Computed values

crystal & space group & case & measured & method & remark & result \\
\hline
ScAlRu$_{2}$ & No. 225 & - & - & HSE06 & - & computed band-gap energy 0.0 eV \\
CdSnPAs & No. 24 & +1% biaxial strain in the (100) plane & - & PBEsol & - & lowest zone-center optical phonon frequency (negative if imaginary) 48.75 cm-1 \\
LaMnSi3 & I4mm & - & - & PBEsol & - & average DOS within approximately ±0.2 eV of the Fermi level 0.593 states/eV per atom; Hill-averaged shear modulus G$_{H}$ 61.82 GPa; Young's modulus E in the Hill approximation 157.0 GPa; elastic stiffness coefficient c$_{11}$ 189.8 GPa; elastic stiffness coefficient c$_{12}$ 67.42 GPa; elastic stiffness coefficient c$_{13}$ 81.44 GPa \\
Al4N2AsSb & Pmm2 & - & - & SCAN & - & average DOS within approximately ±0.4 eV of the Fermi level 0.173 states/eV per atom \\
Hf3N4 & Fd-3m & - & Hf3N4 (I-43d): band gap = 1.8 eV (at an unstated temperature, by x-ray absorption and emission) & evGW@r2SCAN & - & computed min. direct gap 1.854 eV \\
Li$_{2}$InGaTe$_{4}$ & No. 82 & at 8 GPa & - & LDA & - & volume 25 Å³ per atom \\
CaVZnF$_{6}$ & No. 149 & +3.6% biaxial strain in the (0001) plane & - & r2SCAN & - & net spin moment 0.3 μ_B/atom \\
TaCu & P4/nmm & - & - & HSE06 & - & volume 15 Å³ per atom \\
TaO & No. 166 & at 16 GPa & - & PBEsol & - & average DOS within approximately ±0.2 eV of the Fermi level 0.399 states/eV per atom; mean Fermi velocity ⟨v$_{F}$⟩ 8.285 10⁵ m/s \\
InGa$_{4}$P$_{3}$As$_{2}$ & No. 119 & - & - & mBEEF & - & hole effective mass m$_{h}$* harmonically averaged over directions 0.188 m₀ \\
NbCo$_{2}$Zn & No. 225 & -1.2% biaxial strain in the (001) plane & - & PBEsol & - & volume 12 Å³ per atom \\
Mg2Ga2S3Te2 & P-3m1 & on the lattice of Mg2Al2S3Te2 & - & HLE17 & - & computed band-gap energy 1.9 eV \\
tetragonal CHN & I4mm & - & - & vdW-DF-C09 & - & volume 12 Å³ per atom \\
MgZn2SbS4 & I-42m & - & - & PET-OMat-S (machine-learned potential) & - & formation energy from the elements -0.6 eV per atom \\
CaZnOTe & No. 186 & - & - & SCAN & - & electron effective mass m* 0.25 m₀ \\
BeCd$_{2}$ZnSe$_{4}$ & No. 160 & - & - & PET-OMAD-S (machine-learned potential) & - & lowest zone-center optical phonon frequency (negative if imaginary) 28.16 cm-1; mean κ$_{lat}$ (T = 300 K) 3.826 W/m-K; 300 K lattice thermal conductivity (LTC) transverse to the c axis 4.586 W/m-K; κ$_{L}$ along the c axis at 300 K 2.306 W/m-K; isotopically pure lattice thermal conductivity κ$_{pure}$ at 300 K, averaged over x, y and z 3.916 W/m-K \\
Al$_{3}$As$_{2}$Sb & No. 156 & +2% biaxial strain in the (0001) plane & - & PBEsol & - & energy relative to the unstrained structure 8.133 meV per atom; mean in-plane stress σ$_{∥}$ (positive = tensile) 2.571 GPa \\
SrGaAlS$_{4}$ & No. 125 & - & - & MS-PBEl & - & volume 25 Å³ per atom \\
MgGeO$_{3}$ & No. 155 & on the lattice of MgSiO3 & unstrained MgGeO3 (Pbca): optical gap = 5.68 eV (polycrystal, 295 K, diffuse reflectance) & evGW@r2SCAN & - & computed band-gap energy 7.8 eV \\
BaCuInSn & No. 160 & - & - & PET-OMat-S (machine-learned potential) & - & volume 30 Å³ per atom \\
Ga$_{2}$Te$_{3}$ & No. 109 & -1.5% biaxial strain in the (001) plane & - & r2SCAN & without LO-TO splitting & highest phonon wavenumber at q = 0 (without LO–TO splitting) 258 cm-1 \\
PbCd$_{3}$S$_{4}$ & No. 8 & +1% biaxial strain in the (100) plane & - & PBEsol & - & volume 25 Å³ per atom \\
L10 MnAl & - & +0.5% uniaxial strain along [100] & unstrained MnAl (τ, P4/mmm): ordered moment = 1.94 μB (for Mn) & r2SCAN+SOC & - & average DOS within approximately ±0.2 eV of the Fermi level 0.516 states/eV per atom; largest local magnetic moment (spin contribution) 2.836 μ_B; largest magnitude of the atomic orbital moment μ$_{L}$ 0.013 μ_B \\
CaAg3Zn2 & Cmmm & - & - & LDA & - & computed band-gap energy 0.0 eV \\
CaMgPt$_{2}$O$_{6}$ & No. 146 & - & - & r2SCAN & - & volume 11 Å³ per atom \\
YCuS$_{2}$ & No. 10 & - & - & PBEsol & - & lowest zone-center optical phonon frequency (negative if imaginary) 91.61 cm-1 \\
ScRhGa5 & P4/mmm & - & - & MS2 & - & average DOS within approximately ±0.2 eV of the Fermi level 0.286 states/eV per atom \\
SnSeS$_{4}$ & No. 10 & at 4 GPa & - & rVV10 & - & volume 21 Å³ per atom \\
Ag2CO3 & P21/m & -0.75% biaxial strain in the (010) plane & - & r2SCAN & - & energy relative to the unstrained structure 0.403 meV per atom; mean in-plane stress σ$_{∥}$ (positive = tensile) -0.690 GPa \\
Sn$_{2}$SeS$_{3}$ & No. 166 & +2.4% biaxial strain in the (0001) plane & - & r2SCAN & without LO-TO splitting & highest phonon wavenumber at q = 0 (without LO–TO splitting) 307 cm-1 \\
SnSi7 & P-4m2 & +1.2% biaxial strain in the (001) plane & - & GFN1-xTB (tight binding) & - & computed band-gap energy 0.2 eV \\
SrYZn & No. 139 & - & - & PBEsol & doubtful & ρ$_{ph}$(300 K) in the ab plane 173.5 μΩ·cm; phonon-limited resistivity along the c axis at 300 K 764.5 μΩ·cm; electron-phonon coupling constant λ 1.372; average distance an electron travels between collisions at 300 K 1.405 nm \\